How well do first-principles methods describe BiCuOSe (P4/nmm)?

Transverse speed of sound
- lab: 1.9 km/s (polycrystal, 295 K, ultrasonic pulse-echo)
- calculated, optB86b-vdW: 1.95 km/s
- calculated, vdW-DF3-opt2: 1.94 km/s
- calculated, vdW-DF-cx: 1.98 km/s
- calculated, BEEF-vdW: 1.78 km/s
- calculated, revPBE+D3: 2.07 km/s
- calculated, revTPSS: 2.01 km/s
- calculated, DFT-r2SCAN: 1.94 km/s
- calculated, DFT-PBEsol: 2 km/s
- calculated, rev-vdW-DF2: 1.93 km/s
- calculated, AM05: 1.96 km/s
- calculated, SCAN: 1.92 km/s
- calculated, DFT-PBE: 1.85 km/s
- calculated, LAK: 1.7 km/s
- calculated, DFT (LDA): 2.02 km/s

Poisson's ratio
- lab: 0.25 (298 K)
- calculated, DFT-HSE06: 0.313
- calculated, r²SCANh: 0.324
- calculated, DFT-PBE: 0.327
- calculated, RPBE: 0.339
- calculated, DFT-PBEsol: 0.32
- calculated, DFT (LDA): 0.324
- calculated, vdW-DF-cx: 0.321
- calculated, DFT-r2SCAN: 0.33
- calculated, revPBE+D3: 0.311
- calculated, revTPSS: 0.318
- calculated, HSEsol: 0.307
- calculated, PBE0: 0.313
- calculated, PBE+D3: 0.316
- calculated, HSE06+D3: 0.297

Band gap
- lab: 0.8 eV (ZrSiCuAs type, indirect)
- lab: 0.84 eV (tetragonal ZrSiCuAs-type, powder, UV-Vis-NIR diffuse reflectance)
- calculated, DFT (LDA): 0.24 eV
- calculated, HLE17, on the r²SCAN structure: 0.82 eV
- calculated, DFT-PBEsol: 0.28 eV
- calculated, DFT-PBE: 0.28 eV
- calculated, DFT-HSE06: 1.15 eV
- calculated, HSE06, on the r²SCAN structure: 1.11 eV
- calculated, B3LYP, on the r²SCAN structure: 1.50 eV
- calculated, vdW-DF: 0.25 eV
- calculated, revTPSS: 0.35 eV
- calculated, BEEF-vdW: 0.31 eV
- calculated, PBE0: 1.75 eV
- calculated, PBEsol-1/2, on the r²SCAN structure: 1.40 eV
- calculated, r²SCAN0, on the r²SCAN structure: 1.96 eV
- calculated, r²SCANh: 1.12 eV

Mean speed of sound
- lab: 2.107 km/s (polycrystal, 295 K, Debye average of ultrasonic speeds)
- calculated, DFT-r2SCAN: 2.18 km/s

Lattice thermal conductivity at 300 K
- lab: 0.9 W/(m K) (thermal conductivity, 298 K, total, undoped)
- calculated, DFT-PBEsol: 1.662 W/(m K)
- calculated, PET-OMAD-S (machine-learned potential): 1.502 W/(m K)

Longitudinal speed of sound
- lab: 3290 m/s, or 3.29 km/s (298 K)
- calculated, RPBE: 3.45 km/s
- calculated, r²SCAN+D3: 3.96 km/s
- calculated, DFT (LDA): 3.96 km/s
- calculated, rVV10: 3.64 km/s
- calculated, SCAN: 3.8 km/s
- calculated, optB86b-vdW: 3.81 km/s
- calculated, vdW-DF-cx: 3.87 km/s
- calculated, BEEF-vdW: 3.54 km/s
- calculated, rev-vdW-DF2: 3.78 km/s
- calculated, vdW-DF2: 3.22 km/s
- calculated, DFT-PBEsol: 3.88 km/s
- calculated, PBE+D3: 3.88 km/s
- calculated, DFT-PBE: 3.65 km/s
- calculated, DFT-r2SCAN: 3.85 km/s

Density
- lab: 8.9 g/cm³ (298 K, theoretical density from unit cell)
- calculated, r²SCAN+rVV10: 8.95 g/cm³
- calculated, DFT-HSE06: 8.83 g/cm³
- calculated, DFT-PBE: 8.576 g/cm³
- calculated, DFT-PBEsol: 9.034 g/cm³
- calculated, DFT-r2SCAN: 8.81 g/cm³
- calculated, DFT (LDA): 9.328 g/cm³

Debye temperature
- lab: 243 K (298 K, from elastic constants)
- calculated, DFT-PBEsol: 258 K
- calculated, vdW-DF-cx: 256 K
- calculated, RPBE: 212 K
- calculated, PBE0: 265 K
- calculated, DFT-PBE: 235 K
- calculated, DFT-r2SCAN: 248 K
- calculated, DFT-HSE06: 264 K
- calculated, AM05: 252 K
- calculated, HSE06+D3: 294 K
- calculated, r²SCANh: 259 K
- calculated, DFT (LDA): 264 K
- calculated, BLYP: 131 K
- calculated, optB86b-vdW: 249 K
- calculated, r²SCAN0: 269 K

Lattice constant c
- lab: 8.913 Å (298 K)
- lab: 8.913 Å (ZrCuSiAs-type tetragonal, powder, XRD refinement)
- lab: 8.907 Å (tetragonal ZrCuSiAs type, 300 K, powder XRD)
- calculated, DFT-PBE: 9.101 Å
- calculated, DFT-PBEsol: 8.888 Å
- calculated, r²SCAN+rVV10: 8.955 Å
- calculated, MS2: 8.923 Å
- calculated, vdW-DF3-opt2: 8.998 Å
- calculated, r²SCAN+D3: 8.941 Å
- calculated, revTPSS: 8.857 Å
- calculated, PBE0: 9.006 Å
- calculated, DFT-HSE06: 9.014 Å
- calculated, DFT-r2SCAN: 9.028 Å
- calculated, DFT (LDA): 8.816 Å
- calculated, vdW-DF2: 9.562 Å
- calculated, BEEF-vdW: 9.197 Å
- calculated, HSEsol: 8.888 Å

Hole mobility at 300 K
- lab: 8.81 cm²/(V s) (polycrystal, 97.5% dense, 1.1e+18 carriers per cm³, 295 K, Hall mobility, AC Hall effect)
- calculated, AMSET without the carriers' screening of phonons (r²SCAN's bands fitted to HSE06's, with spin-orbit coupling): 19 cm²/(V s)